CoNi2Pd3 in C2/m, monoclinic (uniaxial strain ε = -4.5% along [001]) was studied in DFT-PBEsol, where its net moment equals 0.71 μB/atom. Within DFT (LDA), CsCl-type HgMn ((111) plane strained biaxially by -1.5%) is found to have a net moment of 0.00 μB/atom. rhombohedral BiFeO3 (at 20 GPa) was studied in PBE0, where its net moment equals 0.00 μB/atom. Measurements on BiFeO3 (perovskite) find a saturation moment per atom of 0.01 μB (in a saturating field, 5 K, weak ferromagnetism of canted antiferromagnet, epitaxial film, SQUID magnetometry). Within DFT-PBEsol, CoFeO6Sr2 in P4/mmm, tetragonal is found to have a net moment of 0.59 μB/atom. Experimentally, SrFe0.5Co0.5O3 (alloy, Pm-3m) has a saturation moment per atom of 0.604 μB. Ag3Co in Pmm2, orthorhombic (uniaxial strain ε = +1.5% along [100]) was studied in DFT-PBEsol, where its net moment equals 0.42 μB/atom. CrFe2O10Sr5 in Fmm2, orthorhombic was studied in DFT (r2SCAN), where its net moment equals 0.11 μB/atom. Rh3Co7 in P3m1 (+2% biaxial strain in the (0001) plane) was studied in DFT (LDA), where its net moment equals 1.20 μB/atom. MgNiO2 in R-3m, rhombohedral was studied in PW91, where its net moment equals 0.00 μB/atom. Sr4FeMoO8 in Cmmm was studied in PBE+U, where its net moment equals 0.29 μB/atom. Cr2N5Ti3 in C2/m, monoclinic was studied in DFT (r2SCAN), where its net moment equals 0.42 μB/atom. Within vdW-DF-cx, CoFeGa2 in Pmc21, orthorhombic is found to have a net moment of 0.67 μB/atom. Al2FeLa3O9 in P4/mmm, tetragonal was studied in DFT-PBEsol, where its net moment equals 0.16 μB/atom. Within PBE+U, BaF7NiY in C2/c, monoclinic is found to have a net moment of 0.20 μB/atom. K2Fe6O7 in Pnnm was studied in DFT (r2SCAN), where its net moment equals 0.00 μB/atom. Fe3Si in Pm-3n was studied in revPBE, where its net moment equals 1.63 μB/atom. In the lab, Fe3Si (D0_3, Fm-3m) shows a saturation moment per atom of 1.15 μB (polycrystal, 300 K, MPMS magnetometry). Within DFT-PBEsol, KLaMn2O6 in P4/mmm (spins alternating (001) planes) is found to have a net moment of 0.00 μB/atom.